LaCo2SiAs [I4mm, no. 107] by r2SCAN → density 7.201 g/cm³, mean nearest-neighbor separation 2.477 Å, a 4.082 Å, unit cell dimension c 9.959 Å, ⟨d⟩ from the As site to its 4 NNs 2.354 Å
BeS2 [Pa-3, no. 205] by N12 → static relative permittivity 17.8
Ruddlesden–Popper Sr3Ti2O7 [I4/mmm], -1.6% biaxial strain in the (001) plane by AK13 → relative permittivity ε_r (electronic contribution, averaged over directions) 4.883, direction-averaged n(0) 2.210, signed birefringence (n_ε − n_ω) -0.069; vs measured: unstrained Sr3Ti2O7 (I4/mmm): electronic permittivity = 4.7 (powder, infrared reflectivity fit)
Co3Si [Fm-3m] by PET-OMat-S (machine-learned potential) → average volume per atom 10.8 Å³ per atom
IrCu2 [C2/m, no. 12] by PBEsol (remark: without LO-TO splitting) → top zone-centre optical mode 252 1/cm
La2Mn4Al3GaC2 [I4mm, no. 107] by r2SCAN → calculated bandgap energy 0.00 eV
L12 Ni3Ge by HSE06 → average volume per atom 11.0 Å³ per atom
Al5P2As2Sb [Imm2, no. 44] by PBEsol → VRH shear modulus G 38.59 GPa, E_Hill 98.43 GPa, ν_H 0.275, Vickers hardness H_V from an empirical formula 5.827 GPa, speed of sound (longitudinal, polycrystalline) 6.073 km s⁻¹
Ir2CoNi [C2/m], +1.5% uniaxial strain along [100] by r2SCAN → average DOS within approximately ±0.2 eV of the Fermi level 0.975 states/eV per atom, Fermi velocity averaged over the Fermi surface 3.972 10⁵ m/s, spin polarization near the Fermi level -22.39 %, largest single-site spin moment (m_max) 2.114 μB, strain energy E_s 3.505 meV per atom, uniaxial stress (tension positive) 5.840 GPa
Zr5In [Cmmm, no. 65] by LDA (remark: doubtful: it includes the strain energy of another functional's geometry) → formation energy per atom -0.16 eV/atom
LaMoN3 [Ama2, no. 40] by r2SCAN → lowest optical phonon frequency at Γ (imaginary shown as negative) 33.93 1/cm
NbWS2Te2 [P3m1, no. 156] by BEEF-vdW → formation energy per atom -0.53 eV/atom
HgMg4STe4 [R3m] by r2SCAN → formation energy per atom -0.96 eV/atom
NbMoGe2 [Imm2, no. 44] by AM05 → formation energy per atom -0.15 eV/atom
TiCu2Al [Fm-3m], +1.5% uniaxial strain along [110] by r2SCAN → density 6.234 g/cm³, mean nearest-neighbor separation 2.584 Å, minimum first-shell distance around Cu 2.583 Å, d_max from Cu to its first coordination shell 2.607 Å, mean transverse strain ε_trans -0.449 %
TaNi5 [P-62m], -1.5% uniaxial strain along [0001] by HSE06 → average DOS within approximately ±0.2 eV of the Fermi level 0.490 states/eV per atom, strain energy E_s 2.273 meV per atom, uniaxial stress (tension positive) -4.446 GPa